DFT results

At the HSE06@PBE level, an isolated sheet of rhombohedral indium monoselenide (2 monolayers) shows an E_vac − E_CBM of 4.38 eV. Experiment gives InSe (layered, R3m) an electron affinity of 4.45 eV (few layers).

According to PBE+D4, the (001) face of rocksalt strontia (12.8 Å slab) has an E_vac − E_CBM of 0.86 eV. In experiments on SrO (Fm-3m), the electron affinity is 1 eV.

At the HSE06+D3(BJ) level, an isolated sheet of rhombohedral ordered AlSe0.5S0.5 [R3m, #160] (4 monolayers) (remark: doubtful) shows an E_vac − E_CBM of 3.86 eV.

According to PBE, the (010) face of orthorhombic In2GaAs2Sb [Imm2, #44] (6.5 Å slab) has an E_vac − E_CBM of 4.20 eV.

At the RPBE+D3 level, a sheet of BiSb3Se2Te4 [Cm] (1 layer) shows an E_vac − E_CBM of 4.15 eV.

According to r2SCAN+rVV10, a sheet of rhombohedral BiI3 [R-3] (2 layers) has an E_vac − E_CBM of 3.89 eV.

At the PBEsol level, an isolated sheet of GeTiO3 shows an E_vac − E_CBM of 3.98 eV.

At the PBE+D3(BJ) level, an isolated sheet of orthorhombic In2PBr [Pmn21, #31] (thickness 1 layer) shows an E_vac − E_CBM of 5.24 eV.

At the HSE06@PBE level, an isolated sheet of CdI2-type platinum(IV) oxide (2 monolayers) shows an E_vac − E_CBM of 5.11 eV.

At the PBEsol+D3 level, the (110) face of zincblende aluminum arsenide (22.3 Å slab) shows an E_vac − E_CBM of 4.37 eV. In experiments on AlAs (zincblende, F-43m), the electron affinity is 3.5 eV (298 K).

At the rSCAN level, the (110) face of c-boron nitride (5.1 Å slab) shows an E_vac − E_CBM of 3.66 eV. Measurements on BN (cubic, F-43m) find an electron affinity of -0.3 eV.

At the PBEsol level, the (110) face of vacancy-ordered double perovskite cesium tin(IV) chloride (3.7 Å slab) shows an E_vac − E_CBM of 3.87 eV.